Formula  Symmetry  System  Method  Remark  Result  observed
Ta2NbMoCo8  P3m1  -0.8% uniaxial strain along [0001]  PBE  -  mean ε_trans 0.232 %  -
TaO2F  P4_2/mmc, no. 131  biaxially strained by -0.8% in the (100) plane  PBEsol  -  calculated E_gap 2.07 eV  unstrained TaO2F (Pm-3m): optical gap = 4.1 eV (powder, diffuse reflectance)
K3MoF6  Fm-3m, no. 225  under 5 GPa  LDA  -  calculated E_gap 1.16 eV  -
Ge2HfSnO6  P4/mmm, no. 123  -  LDA  -  calculated minimum direct band gap 1.557 eV  -
D019 Ti3Ga  P63/mmc  +1.5% uniaxial strain along [11-20]  AM05  -  V/N 15.8 Å³/atom  unstrained Ti3Ga (P63/mmc): volume = 16.54 Å³/atom (diffraction)
InAg2AsO4  I-42m  -  PBE  -  crystal density 5.772 g cm⁻³; mean NN distance 2.013 Å; a-axis lattice constant 5.549 Å; lattice parameter c 8.774 Å; average of the 8 shortest interatomic distances from the In site 3.104 Å  -
Ba2TiSnO6  P4/mmm, no. 123  biaxially strained by -1.5% in the (001) plane  PBEsol  -  a-axis lattice constant 4.006 Å; lattice parameter c 8.182 Å; crystal density 6.793 g cm⁻³; mean NN distance 2.155 Å; smallest first-neighbour distance of titanium 1.966 Å; largest Ti–ligand distance in the first coordination shell 2.003 Å  -
InGa2N3  R3  +2.4% biaxial strain in the (0001) plane, other dimensions held  SevenNet-0 (machine-learned potential)  -  elastic strain energy 16.71 meV atom⁻¹; avg. in-plane stress (+ = tension) 8.003 GPa  -
Ga3Al2Sb5  R3m  -  BLYP  doubtful: the gap is so narrow that the bands may be crossed or inverted  calculated E_gap 0.05 eV  Al0.4Ga0.6Sb (alloy, F-43m): band gap = 1.16 eV (300 K, cast ingot, p-type 8.6e17 to 2.8e18 cm-3, optical)
BiSbTe3  -  2D sheet, under an in-plane biaxial strain of +1.6%  PBE0@PBE  doubtful  E_vac − E_VBM 5.71 eV  -
In2AlAs3  Pm, no. 6  -  PBE  doubtful: the gap is so narrow that the bands may be inverted  mh* (harmonic average over directions) 0.058 mₑ  -
α-Sn  Fd-3m  +1.5% biaxial strain in the (001) plane  GFN1-xTB (tight binding)  without LO-TO splitting  highest optical phonon frequency at Γ 213 cm⁻¹  Sn (alpha-Sn, diamond structure, Fd-3m): highest zone-centre phonon = 197 cm⁻¹ (film, Raman spectroscopy)